DFT results

compound  symmetry  case  measured  functional  result
ScZrRu3Ni3  No. 115  at a pressure of 7.5 GPa  -  DFT (PBEsol)  lattice constant a 3.794 angstrom; length of lattice vector c 7.324 angstrom; calculated density 9.692 g/cm^3; average nearest-neighbor distance 2.616 angstrom; min. Ru–1NN distance 2.606 angstrom; maximum distance from Ru to its first-shell neighbors 2.683 angstrom
Eu2SeTe  No. 166  (0001) in-plane biaxial strain of -1.6%  -  DFT (PBE)  lattice constant a 4.379 angstrom; length of lattice vector c 22.21 angstrom; calculated density 6.895 g/cm^3; average nearest-neighbor distance 3.098 angstrom; min. Te–1NN distance 3.209 angstrom; maximum distance from Te to its first-shell neighbors 3.209 angstrom
B20 NiSi  No. 198  +1.2% uniaxial deformation along [111]  unstrained NiSi (B31 (MnP type), Pnma): density 5.86 g/cm³  DFT (PBEsol)  lattice constant a 4.475 angstrom; calculated density 6.433 g/cm^3; average nearest-neighbor distance 2.345 angstrom; min. Si–1NN distance 2.339 angstrom; maximum distance from Si to its first-shell neighbors 2.432 angstrom; mean transverse strain ε_trans -0.394 %
ZnGa6SiN8  No. 6  -  -  DFT (PBEsol)  lattice constant a 5.504 angstrom; cell length b 3.140 angstrom; length of lattice vector c 10.28 angstrom; calculated density 5.830 g/cm^3; average nearest-neighbor distance 1.884 angstrom; angle between the a and c axes of the conventional cell 90.25 deg
Al2O3  No. 148  (0001) in-plane biaxial strain of -0.8%  unstrained Al2O3 (trigonal, R-3c): density 3.9 g/cm³  DFT (PBEsol)  lattice constant a 4.794 angstrom; length of lattice vector c 13.54 angstrom; calculated density 3.770 g/cm^3; average nearest-neighbor distance 1.852 angstrom; min. O–1NN distance 1.836 angstrom; maximum distance from O to its first-shell neighbors 2.010 angstrom
Hf2TiCN2  No. 156  (11-20) in-plane biaxial strain of +1%  -  DFT (PBE)  lattice constant a 3.209 angstrom; length of lattice vector c 7.799 angstrom; calculated density 10.70 g/cm^3; average nearest-neighbor distance 2.221 angstrom; min. N–1NN distance 2.217 angstrom; maximum distance from N to its first-shell neighbors 2.355 angstrom
AlB2As3  No. 36  at a pressure of 16 GPa  -  DFT (r2SCAN)  lattice constant a 3.388 angstrom; cell length b 18.54 angstrom; length of lattice vector c 5.586 angstrom; calculated density 5.175 g/cm^3; average nearest-neighbor distance 2.061 angstrom; As-site bond distance averaged over the first neighbor shell 2.039 angstrom
LaCuOSe  No. 129  (001) in-plane biaxial strain of +3%  unstrained LaCuOSe (P4/nmm): a = 4.067, c = 8.797 Å (powder, X-ray diffraction)  DFT (PBEsol)  lattice constant a 4.137 angstrom; length of lattice vector c 8.329 angstrom; calculated density 6.929 g/cm^3; average nearest-neighbor distance 2.438 angstrom; min. Se–1NN distance 2.498 angstrom; maximum distance from Se to its first-shell neighbors 2.498 angstrom